Calculations on ordered NaBr<sub>0.2</sub>I<sub>0.8</sub> [I4/mmm] with LDA (remark: doubtful: it includes the strain energy of another functional's geometry) yield an enthalpy of formation of -1.6 eV/atom.
Calculations on Y4Sc [I4/m] with PBEsol yield a DOS within ~0.2 eV of E<sub>F</sub> of 1.552 states/eV per atom, a G<sub>VRH</sub> of 24.00 GPa, a VRH Young's modulus of 60.84 GPa, a second-order elastic constant C<sub>11</sub> of 69.15 GPa, a second-order elastic constant C<sub>12</sub> of 27.48 GPa and a second-order elastic constant C<sub>13</sub> of 34.14 GPa.
With r2SCAN, we obtain for Heusler ScPd<sub>2</sub>Sn a ρ(300 K) of 47 micro-ohm cm. When ScPd2Sn (Fm-3m) is measured, the resistivity is 86.38 μΩ cm (polycrystal, 300 K, ac van der Pauw four-probe).
With MACE-MPA-0 (machine-learned potential), we obtain for mercuric molybdate (HgMoO<sub>4</sub>) [C2/c] ((100) biaxial strain, ε = +1.2%) an elastic strain energy of 0.827 meV atom⁻¹ and an average in-plane normal stress (+ tensile, − compressive) of 0.716 GPa.
Calculations on ordered AgAlS<sub>0.5</sub>Te<sub>0.5</sub>Se [C2] ((001) biaxial strain, ε = +0.5%) with r2SCAN yield a maximum first-shell bond length around silver of 2.787 angstrom and a strain component in the direction normal to (001) of -0.608 %.
Calculations on ZrAg<sub>2</sub>Ga [I4/mmm] with HSE06 yield a calculated bandgap of 0.0 eV.
With PBEsol, we obtain for MgNi<sub>2</sub>Ga [P4/mmm] (cell parameters taken from MgPd<sub>2</sub>Ga) a DOS within ~0.2 eV of E<sub>F</sub> of 0.658 states/eV per atom, a mean Fermi velocity ⟨v<sub>F</sub>⟩ of 4.260 10⁵ m/s and a largest local magnetic moment (spin contribution) of 0.000 μ_B.
With PBEsol, we obtain for MgAl<sub>2</sub>Se<sub>4</sub> [I-42m] ((001) biaxial strain, ε = +3%) an elastic strain energy of 10.16 meV atom⁻¹ and an average in-plane normal stress (+ tensile, − compressive) of 2.106 GPa.